r²SCAN gives Sr2Zn4AlSi3 in P-4m2 an unscreened plasma energy of the conduction electrons of 4.23 eV, a minimum unscreened ħω_p over polarizations of 1.49 eV, an energy of the lowest plasmon mode of 13.53 eV, a solar absorptivity of the opaque material of 47 %, a luminous transmittance T_lum for a 10 nm thin film of 21 % and a hyperbolic spectral bandwidth Δ(ħω) of 0.23 eV. r²SCAN gives Ag15 In2 La2 in R-3m an average volume per atom of 20 Å^3/atom. r2SCAN+rVV10 gives Br1 Cl1 F2 Rb4 in Imma an electron DOS mass mde of 0.43 m0, a 300 K effective density of conduction-band states NC of 7.1e+18 cm^-3, a splitting between the lowest and second-lowest conduction bands of 1.11 eV, a hole effective mass of 3.5 m0, a hole density-of-states effective mass of 6.4 m0 and an effective density of states in the valence band at 300 K of 4e+20 cm^-3. r²SCAN predicts that Mo6AlGe in Pm-3 has a per-atom electron population of the occupied Ge(4p) states of 2.8 and a DOS-weighted average of E − EF over occupied Ge 4p states of -4.33 eV. r²SCAN gives P7 Ta12 in P-6 a Ta-5d N(EF) per eV per Ta atom of 0.40 and a P-3p N(EF) per eV per P atom of 0.085. r2SCAN+rVV10 predicts that Br8 Cs1 In3 in P-3m1 has an electron DOS mass mde of 0.51 m0, a 300 K effective density of conduction-band states NC of 9.2e+18 cm^-3, a splitting between the lowest and second-lowest conduction bands of 1.26 eV, a hole effective mass of 3.5 m0, a hole density-of-states effective mass of 4.6 m0 and an effective density of states in the valence band at 300 K of 2.4e+20 cm^-3. r²SCAN gives Hf1 Rh9 Sc2 in P4/mmm a theoretical electronic band gap of 0.0 eV. r²SCAN gives Ag2 Ir1 Mg3 in Cmmm a colour parameter L* of 83, a CIELAB a* (+ red, − green) of 5, a CIELAB yellow-blue coordinate b* of 6 and a colour coordinate C* (CIELAB) of 7. r²SCAN gives Ag1 As1 S2 in P2₁ an E_above_hull of 30 meV per atom, a cohesive energy (E_coh) of 3.06 eV/atom and a ρ of 4.73 g/cc. Measurements on Ag1 As1 S2 (smithite, C2/c) find a density of 4.9 g/cm³. r²SCAN predicts that Bi1 O4 V1 in Pnna has a V NQCC (absolute value) of 5.27 MHz and a highest pure quadrupole resonance frequency of vanadium of 1.11 MHz. In the lab, Bi1 O4 V1 (C2/c) shows a quadrupole coupling of 4.97 MHz (for V, for ⁵¹V, by solid-state nuclear magnetic resonance, on a polycrystal). r²SCAN predicts that Co1 Fe4 Pt3 in I4/mmm has an unscreened plasma energy of the conduction electrons of 5.98 eV, a minimum unscreened ħω_p over polarizations of 5.65 eV, a solar absorptivity of the opaque material of 37 %, a luminous transmittance T_lum for a 10 nm thin film of 17 %, a hyperbolic spectral bandwidth Δ(ħω) of 0.00 eV and an interband ε2 averaged over 800–2500 nm of 26. r²SCAN gives Ca4Pd in I41/amd an average volume per atom of 35 Å^3/atom. r2SCAN+rVV10 gives K1 Pr1 Se4 Si1 in P2₁ (remark: 4f levels left out) a bandgap pressure coefficient αP of -103 meV/GPa, a theoretical dE_g/d ln V of 2.47 eV, a theoretical aV (lowest direct gap) of 1.38 eV and an incompressibility K of 24.0 GPa. r²SCAN gives Sr4Pd3Au in Pmm2 an ε″ (interband, 3 eV) of 7.2 and an ε″ (interband, 5 eV) of 3.8. r²SCAN gives Ba1 Ge1 in Cmcm an ε″ (interband, 0.5 eV) of 15, an ε″ (interband, 0.75 eV) of 19, an ε″ (interband, 1 eV) of 9.1, an ε″ (interband, 1.25 eV) of 7.0, an ε″ (interband, 1.5 eV) of 6.6 and an ε″ (interband, 2 eV) of 12. r²SCAN predicts that H5 Ir1 Mg3 in C2 has an E_above_hull of 16 meV per atom, a cohesive energy (E_coh) of 3.03 eV/atom, a ρ of 4.57 g/cc and a ΔEf with SOC of -0.368 eV/atom.